First-principles data

[r2SCAN] Mg2CdZn2Te5 (No. 44), (010) plane strained biaxially by +1.5%, remaining dimensions unchanged: computed lowest direct band-gap energy E_dir = 1.757 eV
[PBE] NbZr2TiO8 (No. 115): max. atomic spin moment ms = 0.394 μB
[PBEsol] double perovskite strontium copper tellurate: atomic volume = 12.5 Å^3/atom; vs experiment: volume = 12.49 Å³/atom (diffraction)
[HSE06@PBE] beta-silicon nitride, under an applied pressure of 10 GPa: computed band-gap energy = 5.92 eV; vs experiment: Si3N4 (amorphous) at ambient pressure: band gap = 5.0 eV (approximate value)
[GFN1-xTB (tight binding)] Ga4PAs2Sb (No. 121), in the In4PAs2Sb lattice (remark: without LO-TO splitting): highest phonon wavenumber at q = 0 (without LO–TO splitting) = 220 cm⁻¹
[PBE0] brookite (titania): computed band-gap energy = 4.59 eV; vs experiment: band gap = 3.2 eV (brookite, direct)
[PET-OMat-S (machine-learned potential)] 10H-ZnS (P63mc), -1.5% uniaxial strain along [11-20]: atomic volume = 20.1 Å^3/atom; vs experiment: unstrained ZnS (10-layer polytype, P63mc): volume = 19.76 Å³/atom (diffraction)
[PBE] WCo2Al (No. 123): Debye characteristic temperature from elastic data = 506.1 K
[PBE0@PBE] Re3S4Cl (No. 2): computed band-gap energy = 2.56 eV
[r2SCAN] dilead molybdate (No. 12) (remark: without LO-TO splitting): highest phonon wavenumber at q = 0 (without LO–TO splitting) = 912 cm⁻¹
[PBEsol] CSiO4 (No. 109): harmonic mean of the directional hole effective masses = 2.107 m_e, G_Hill = 68.73 GPa, VRH Young's modulus = 179.2 GPa, second-order elastic constant C11 = 274.5 GPa, second-order elastic constant C12 = 58.66 GPa
[PBE] HfSnTe4 (I-4), -2.4% biaxial strain in the (001) plane: energy relative to the unstrained structure = 1.326 meV per atom, average in-plane normal stress (+ tensile, − compressive) = -0.196 GPa
[PBEsol] Fe2CoNi (No. 123): net spin moment = 1.78 μB per atom
[GW (G₀W₀@PBE)] 2H delafossite cuprous aluminate: computed lowest direct band-gap energy E_dir = 3.435 eV
[PBE] lead(II) iodide, free-standing 2D crystal, biaxial in-plane strain ε = +1%: EA = 4.03 eV
[r2SCAN] Co3PtSi4 (R3): atomic volume = 11.5 Å^3/atom
[MEAM (force field)] MnCo7 (No. 123), +1% biaxial strain parallel to (001): energy relative to the unstrained structure = 0.703 meV per atom, average in-plane normal stress (+ tensile, − compressive) = 1.056 GPa
[PBE] Ca2FeO3Cl, free-standing 2D crystal: electronic DOS in a window of about ±0.2 eV centered on the Fermi energy = 0.356 states/eV per atom, near-EF spin polarization = -71.76 %, max. atomic spin moment ms = 3.445 μB
[PBEsol] ordered CdS0.8Se0.2 (No. 119): heat of formation = -0.61 eV/atom
[RPBE] ordered Ga0.75Al0.25N (No. 215): lowest optical phonon frequency at Γ (imaginary shown as negative) = 182.6 cm⁻¹
[r2SCAN] wurtzite GaSb (P63mc), -2.4% uniaxial strain along [11-20] (remark: without LO-TO splitting): highest phonon wavenumber at q = 0 (without LO–TO splitting) = 232 cm⁻¹; vs experiment: unstrained GaSb (zinc blende, F-43m): highest zone-centre phonon = 225.6 cm⁻¹ (Raman scattering)
[PBE] cubic STO (No. 221), +1.5% [001] uniaxial strain: energy relative to the unstrained structure = 2.052 meV per atom, σ_uniaxial (tensile > 0) = 3.697 GPa
[LDA] Ba4ZrSnO8 (C2/m) (remark: doubtful): harmonic mean of the directional hole effective masses = 1.666 m_e
[PBE0@PBE] indium monotelluride, free-standing 2D crystal: computed band-gap energy = 2.95 eV
[PBE] sodium lutetium sulfide (No. 166) (remark: without LO-TO splitting): highest phonon wavenumber at q = 0 (without LO–TO splitting) = 278 cm⁻¹
[GW (G₀W₀@PBEsol)] ordered Mg0.5Zn0.5O (No. 156): computed band-gap energy = 3.59 eV; vs experiment: Mg0.5Zn0.5O (alloy): band gap = 4.5 eV (film)
[PET-OMAD-S (machine-learned potential)] Sc3Y2N5 (No. 139): atomic volume = 12.5 Å^3/atom
[LDA] HfZrNO (No. 160): electronic DOS in a window of about ±0.2 eV centered on the Fermi energy = 0.371 states/eV per atom, average vF = 7.059 10⁵ m/s
[LDA] ordered GaP0.25As0.75 (No. 38): effective mass of electrons = 0.05 m_e; vs experiment: GaP0.25As0.75 (alloy, F-43m): electron mass = 0.15 m_e (5.7e+18 carriers per cm³, 300 K, n-type, reflectivity and Faraday rotation)
[PBEsol] Y2Ru3Fe3Si4 (No. 10): average distance from the Y site to its 20 nearest neighbors = 3.207 Å
[PBEsol] Al7Ge2Si7 (No. 156): electronic DOS in a window of about ±0.4 eV centered on the Fermi energy = 0.297 states/eV per atom
[PBE] alpha-quartz SiO2 (P3221), -0.5% biaxial strain in the (0001) plane (remark: doubtful: the differences between the cells may be largely numerical noise or rounding): harmonic mean of the directional hole effective masses = 3.323 m_e